First-principles data

* Zr2LaNaO6 (I-42m, #121): SevenNet-l3i5+D3(BJ) (machine-learned potential) V/N 13.7 A^3/atom
* CuAu2Ni (C2/m, #12), external pressure of 3 GPa: PET-OMat-S (machine-learned potential) V/N 14.5 A^3/atom
* Mg2ZrSnO6 (P4/mmm): GGA-PBE V/N 13.4 A^3/atom
* WSTe (P-6m2, #187): PBE+D3(BJ) V/N 20.5 A^3/atom
* TiO2-II (Pbcn), -0.8% uniaxial strain along [001]: LAK V/N 10.5 A^3/atom; vs experimental value: unstrained TiO2 (P42/mnm): volume 10.39 Å³/atom (300 K, diffraction)
* VTi3Si8 (Amm2, #38): DFT-LDA V/N 13.4 A^3/atom
* CdMgS2 (R3m, #160): SevenNet-0+D3(BJ) (machine-learned potential) V/N 23.7 A^3/atom
* Sn2Cu3Ag3 (Pm, #6), +1.6% uniaxial deformation along [001]: PET-OMat-S (machine-learned potential) V/N 17.2 A^3/atom
* Ni3Pt4Fe3Mn2 (Amm2, #38), -3% uniaxial deformation along [001]: GGA-PBE V/N 13.2 A^3/atom
* MgI2 (magnesium iodide) (R-3m, #166), biaxial ε∥ = +3%, (0001) plane: r²SCAN+rVV10 V/N 35.9 A^3/atom; vs experimental value: unstrained MgI2 (P-3m1): volume 34.18 Å³/atom (150 K, diffraction)
* AlGa7P3As5 (Cm, #8): GGA-PBEsol V/N 21.7 A^3/atom
* ZrHfAl4C5 (R3m, #160), +1.5% uniaxial deformation along [11-20]: MACE-MPA-0 (machine-learned potential) V/N 12.2 A^3/atom
* Ge2Si (C2/m): LAK V/N 22.8 A^3/atom
* PbF4 (lead tetrafluoride) (I4/mmm, #139), external pressure of 2 GPa: PET-OMat-S+D3(BJ) (machine-learned potential) V/N 14.3 A^3/atom; vs experimental value: PbF4 (I4/mmm) at ambient pressure: volume 14.48 Å³/atom (diffraction)
* GaFe3P (Pm-3m, #221): GGA-PBEsol V/N 13.8 A^3/atom
* PtCoGe2 (P21, #4): GGA-PBEsol V/N 14.3 A^3/atom